{"compound": "Al2BaO6Zr", "space_group": "#123", "method": "PET-OMat-S (machine-learned potential)", "lowest zone-center optical phonon frequency (negative if imaginary) [1/cm]": -255.7}
{"compound": "ZrPtSi2", "space_group": "Pmn21", "system": "+2.4% biaxial strain in the (010) plane, other dimensions held", "method": "GGA-PBE", "density of states within about 0.2 eV of the Fermi energy [states/eV per atom]": 0.325, "energy relative to the unstrained structure [meV per atom]": 19.19, "⟨σ_∥⟩ (tension positive) [GPa]": 7.523}
{"compound": "CNNb2", "space_group": "#44", "method": "LDA", "density of states within about 0.2 eV of the Fermi energy [states/eV per atom]": 0.519, "average Fermi velocity [10⁵ m/s]": 3.367}
{"compound": "YZn2", "space_group": "#227", "method": "GGA-PBEsol", "average volume per atom [Å3/atom]": 18.3}
{"compound": "Al2Eu3Ir3La2", "space_group": "#199", "method": "PBE+U", "average volume per atom [Å3/atom]": 25.3}
{"compound": "LiAlH4", "space_group": "P-43m", "system": "-0.75% biaxial strain in the (110) plane", "method": "GGA-PBEsol", "theoretical minimum direct band gap [eV]": 5.079}
{"compound": "TiSiO4 (titanium orthosilicate)", "space_group": "#65", "system": "+1.5% isotropic strain within the (010) plane", "method": "PET-MAD-S 1.6 (machine-learned potential)", "lowest zone-center optical phonon frequency (negative if imaginary) [1/cm]": -81.68}
{"compound": "CPbSnTa", "space_group": "#156", "method": "GGA-PBEsol", "theoretical bandgap energy [eV]": 0.00}
{"compound": "ReSTe", "space_group": "#160", "method": "r2SCAN+rVV10", "density of states within about 0.2 eV of the Fermi energy [states/eV per atom]": 0.788, "average Fermi velocity [10⁵ m/s]": 2.901}
{"compound": "rutile titanium(IV) oxide", "space_group": "#136", "system": "keeping the MoO2 lattice", "method": "HSE06", "theoretical bandgap energy [eV]": 3.04, "experiment": "unstrained TiO2 (rutile, P42/mnm): band gap = 3.03 eV (bulk)"}
{"compound": "HfZrO4 (hafnium zirconate)", "space_group": "#7", "system": "-1.5% isotropic strain within the (001) plane", "method": "r²SCAN", "remark": "doubtful", "conduction-band effective mass [m0]": 2.06}
{"compound": "simple cubic elemental silicon", "method": "AM05", "average volume per atom [Å3/atom]": 15.7, "experiment": "Si (Fd-3m): volume = 20.02 Å³/atom (298 K, diffraction)"}
{"compound": "CuAu-I-type AsGa2Sb", "system": "[110], [001] shear strain component = +3.38%", "method": "LDA", "energy relative to the unstrained structure [meV per atom]": 4.048, "tangential stress [GPa]": 1.536}
{"compound": "Mg2O3Zn", "space_group": "#164", "method": "r²SCAN", "theoretical bandgap energy [eV]": 3.89}
{"compound": "AlCuSe4Si", "space_group": "#82", "system": "(001) biaxial strain, ε_∥ = +3%, ε_⊥ = 0", "method": "GGA-PBE", "lowest zone-center optical phonon frequency (negative if imaginary) [1/cm]": 68.06}
{"compound": "rutile niobium(IV) oxide", "space_group": "#136", "method": "optB88-vdW", "density of states within about 0.2 eV of the Fermi energy [states/eV per atom]": 0.485}